crystal	symmetry	system	functional	remark	result	observed
CuAu2(001)	C2/c	11.4 Å slab	EAM (force field)	-	surface energy per unit area 1.28 J/m2	-
GeSn2SiO8	P2/m	-	SevenNet-l3i5+D3(BJ) (machine-learned potential)	-	E_f -1.90 eV atom⁻¹	-
MgCdZn2S4(11-20)	P3m1	5.9 Å slab	revPBE	doubtful: it includes the strain energy of another functional's geometry	surface energy per unit area 0.39 J/m2	-
TiIrO4	Cmmm	(100) surface, 9.6 Å film	PBE	-	work function φ 5.81 eV	-
scheelite-type LuVO4	I41/a	(001) surface, 11.0 Å film	PBEsol	-	theoretical smallest direct gap 2.497 eV	bulk LuVO4 (I41/amd): band gap = 3.76 eV (optical absorption)
Pt2Al3	P-3m1	neutral point defect V_Al (6-fold site), 45 atoms per supercell	r2SCAN+D3(BJ)	-	average DOS within approximately ±0.4 eV of the Fermi level 0.207 states/eV per atom	-
In3GaAl2N6	P1	point defect C_N (site 2 of 6), on 1 of 12 sublattice sites	SCAN	doubtful: it includes the strain energy of another functional's geometry	energy of substitution 3.79 eV	-
Sc2InAlN4	Cm	point defect Hf_Sc (site 1 of 2), dopant: Hf, 12.5%	r2SCAN	-	length of lattice vector a 10.46 Å; unit-cell edge length b 3.143 Å; c lattice constant 5.446 Å; average distance from the dopant site to its 6 nearest neighbors 2.218 Å; volume change per atom 0.187 %	-
HfZrSe2Te2	Cm	nanosheet, number of layers: 2	PBE+D3(BJ)	doubtful	work function φ 4.91 eV	-
In6P3SbAs2(10-10)	P31m	19.2 Å slab	HSE06+D3(BJ)-ATM	-	theoretical smallest direct gap 1.203 eV	-
TiSiC2	P63mc	neutral C vacancy (next to 3 Si and 1 Ti), 32-atom cell, from the pure elements	r2SCAN	doubtful: it includes the strain energy of another functional's geometry	formation energy E_f 2.52 eV	-
In3PAsSb	Cm	(010) surface, 4.4 Å film	r2SCAN	-	ionisation energy 5.30 eV	-
Ge2N2O	Cmc21	-	PBE	-	E_f -0.50 eV atom⁻¹	-
ordered Ta0.5Nb0.5C	P-6m2	-	WC	doubtful: it includes the strain energy of another functional's geometry	E_f -0.46 eV atom⁻¹	-
SrPb2Sn3O6	-	sheet	PBE0@PBE	doubtful	EA 0.87 eV	-
ordered GaTe0.125Se0.875	P3m1	neutral point defect V_Ga (site 2 of 8), 48 atoms per supercell	PBE+D3(BJ)	doubtful	total magnetic moment per cell 0.370 μB; largest local spin magnetic moment μ_spin 0.016 μB	-
SnPbSi3CGe4	Cm	-	PBE	doubtful: the cell and its end members may not have kept one structure	mixing energy relative to Sn2Si3CGe4 and Pb2Si3CGe4 in the Cm structure 24.83 meV atom⁻¹	-
ordered SnS0.5Se1.5	Pm	nanosheet, 1L nanosheet	PBEsol+D3(BJ)	doubtful	EA 5.34 eV	-
β-LiPb(110)	Pm-3m	5.0 Å slab	PBEsol	-	average DOS within approximately ±0.2 eV of the Fermi level 0.577 states/eV per atom	-
Cu2GeSe3	Cc	-	MACE-MPA-0 (machine-learned potential)	-	volume 22.2 Å³/atom	volume = 21.48 Å³/atom (293 K, diffraction)
Fe2Ni	Immm	neutral point defect Fe_Ni, iron-rich, 27 atoms/cell	PET-OMat-S (machine-learned potential)	-	formation energy E_f 0.35 eV	-
GeBi2Se2Te2(10-11)	R-3m	3.6 Å slab	PBEsol	-	EA 4.19 eV	-
L10 NiCu	P4/mmm	(110) surface, 8.7 Å film	PBEsol	-	mean nearest-neighbor separation 2.440 Å; vertical distance between the film's topmost and bottommost nuclei 6.981 Å; minimum distance between any two atoms 2.413 Å	-
ordered Hf0.5Zr0.5O2(100)	Pmmn	7.1 Å slab	WC	-	ionisation energy 5.68 eV	-